At the r²SCAN+rVV10 level, ordered Sr0.5Ca0.5Be2As2 (P4/mmm) shows a formation energy of -0.71 eV per atom.
At the RPBE level, Pd/Rh(111) under −1.3% strain shows a d-band centre of -2.22 eV, a lowest exchange energy with the second layer of 0.55 eV and a height of OH above the scaling line of 0.11 eV.
According to vdW-DF-cx, Cs2GeCl6 (Fm-3m) has a volume of 29.4 Å³ per atom. In the lab, Cs2GeCl6 (Fm-3m) shows a volume of 29.56 Å³/atom (diffraction).
According to r²SCAN, the (111) surface plane of InPd2Y (Fm-3m) has a surface energy of 1.37 J/m².
According to r²SCAN, the (001) surface plane of Al3BaRbSi (P4/nmm) has a work function of 1.51 eV.
At the r²SCAN level, Ni2LaSrN2 (Pmn21) shows a volume of 17.1 Å³ per atom.
According to r²SCAN, Ba2CaH6 (P-3) has a density of 3.55 g/cm³, an energy above competing phases of 31 meV/atom and a cohesive energy of 2.86 eV/atom.
At the r²SCAN level, Ni4AcCa (P6/mmm) shows a formation energy of -0.12 eV per atom.